With HSE06+D3(BJ)-ATM, we obtain for hexagonal indium zinc sulfide [P63mc] a computed direct gap Eg,dir of 1.061 eV. In experiments on ZnIn2S4 (P63mc), the band gap is 2.4 eV (hexagonal, powder, UV-vis diffuse reflectance).
With r2SCAN, we obtain for a free-standing 2D crystal of SnHfS2Se2 (uniaxial strain of +1.5% parallel to the shortest primitive vector, no Poisson relaxation) a computed direct gap Eg,dir of 0.791 eV.
With r2SCAN, we obtain for hexagonal TlScS2 [P63/mmc] ((10-10)-plane biaxial strain: +1%) a computed direct gap Eg,dir of 2.030 eV.
Calculations on kesterite copper zinc tin sulphide with PBE (remark: doubtful: the gap is so narrow that the bands may be crossed or inverted) yield a computed direct gap Eg,dir of 0.070 eV.
With HSE03, we obtain for orthorhombic Ga3InPAs3 [Pmm2] (ε_[010] = +1.5%, uniaxial) a computed direct gap Eg,dir of 0.753 eV.
Calculations on cubic aluminium antimonide [F-43m] ((001) biaxial strain, ε∥ = -4.5%, ε⊥ = 0) with GW (G₀W₀@PBE) yield a computed direct gap Eg,dir of 3.088 eV. Experimentally, unstrained AlSb (F-43m) has a smallest direct gap of 2.22 eV.
Calculations on tetragonal AgNaCl2 [P4/mmm] ((110)-plane biaxial strain: +0.8%) with PBE0@PBE yield a computed direct gap Eg,dir of 5.540 eV.
Calculations on monoclinic Al2InYN4 [C2/m] with PBEsol yield a computed direct gap Eg,dir of 1.983 eV.